Calculated properties

At the HSE06 hybrid DFT level, L12 Pt3Ge in Pm-3m shows a c44 of 67.31 GPa, a VRH Poisson's ratio of 0.390, a longitudinal wave velocity of the polycrystalline aggregate of 4.134 km s⁻¹, a S-wave velocity of the polycrystalline material of 1.757 km s⁻¹ and a Debye temperature (elastic) of 239.3 K. According to r2SCAN meta-GGA, YLuH2O2S2 in Pm (-1.2% biaxial strain in the (001) plane) has an electron band mass of 1.32 m_0. According to DFT (PBEsol), Co₅Ni in Cmmm, #65 (under uniaxial strain of -0.8% in the [100] direction) has a N(E) within ~0.2 eV of EF of 1.108 states/eV per atom, a spin polarization near EF of -72.78 %, a maximum local spin moment of 1.677 Bohr magnetons, an E_strained − E_unstrained of 0.366 meV per atom and a uniaxial stress (tension positive) of -1.450 GPa. According to r2SCAN+D3(BJ), Hf₂TiS₄Se₂ in P-3m1, #164 has a N(E) within ~0.2 eV of EF of 0.074 states/eV per atom. According to DFT (PBEsol), Mg₂Cd₃S₄Se in Imm2, #44 has a computed smallest direct gap of 1.574 eV. According to r2SCAN meta-GGA, B₇N₂P₃As₂ in R3m, #160 has a formation energy of -0.14 eV atom⁻¹. At the r2SCAN meta-GGA level, MgSc₄Ir₂ in R-3m, #166 shows a formation energy of -0.73 eV atom⁻¹. According to LAK, HfPdCuIn in F-43m, #216 has a N(E) within ~0.2 eV of EF of 0.367 states/eV per atom and a mean Fermi speed of 5.387 10⁵ m/s. According to DFT (PBEsol), Ni₈Si in I4/mmm, #139 has a S-wave velocity of the polycrystalline material of 3.305 km s⁻¹ and a Debye temperature (elastic) of 505.6 K. At the DFT (PBEsol) level, WMo₆ in C2/m, #12 shows an average volume per atom of 15.4 Å³ per atom. According to r2SCAN+rVV10, Mg₆TiS₈ in Fm-3m, #225 has an electron band mass of 1.25 m_0. According to r2SCAN+SOC, CdRhSi₂ in P4/nmm, #129 has a formation energy of -0.23 eV atom⁻¹. At the r2SCAN meta-GGA level, Zr₄ZnC₂Bi in P-6m2, #187 (under biaxial strain of +1% in the (10-10) plane) shows an average volume per atom of 18.1 Å³ per atom. According to DFT (PBEsol), NbTaCr2C4 in R-3m has an average volume per atom of 9.8 Å³ per atom. At the PET-MAD-S 1.6 (machine-learned potential) level, Ir7Zn in Fm-3m shows a longitudinal wave velocity of the polycrystalline aggregate of 4.801 km s⁻¹, a S-wave velocity of the polycrystalline material of 2.733 km s⁻¹ and a Debye temperature (elastic) of 374.1 K. At the r2SCAN meta-GGA level, TlSe-type InGaSe₂ in I4/mcm, #140 (initial space group P4/ncc) shows a computed electronic band gap of 0.00 eV. At the GFN1-xTB (tight binding) level, Pb3SnSe3Te in Amm2 shows a minimum optical phonon frequency ω_min at the Γ point (imaginary modes negative) of 21.72 cm-1. At the DFT (PBEsol) level, BaIn₂O₄ in P2₁/m, #11 shows an electron band mass of 0.32 m_0. According to HSE06 hybrid DFT, Cd3Zn4Te7 in Cm has a Debye temperature (elastic) of 196.6 K. At the PBEsol+SOC level, MnPd9Au2 in P4/mmm shows a N(E) within ~0.4 eV of EF of 1.121 states/eV per atom, a maximum local spin moment of 3.831 Bohr magnetons and a largest orbital moment magnitude on any atom of 0.014 Bohr magnetons. In experiments on unstrained Bi2Se2Te (alloy, R-3m), the band gap is 0.25 eV (ARPES at 10-80 K). At the HSE06+D3 level, Bi₂Se₂Te in R3m, #160 ((0001)-plane biaxial strain: +3%, cell clamped out of plane) shows a computed smallest direct gap of 0.823 eV, an E_strained − E_unstrained of 15.67 meV per atom and an average in-plane normal stress (+ tensile, − compressive) of 2.602 GPa. At the r2SCAN meta-GGA level, Ta2MoSe2Te4 in P3m1 shows a N(E) within ~0.2 eV of EF of 0.669 states/eV per atom. According to r2SCAN meta-GGA, Pb₃Sn₂S₂Te₃ in R3m, #160 has a formation energy of -0.45 eV atom⁻¹. At the r2SCAN meta-GGA level, Ti3Co2Si3 in Cmcm (+1.2% uniaxial strain along [010]) shows a longest Co bond length in the first coordination shell of 2.332 angstrom and an average transverse strain of -0.346 %.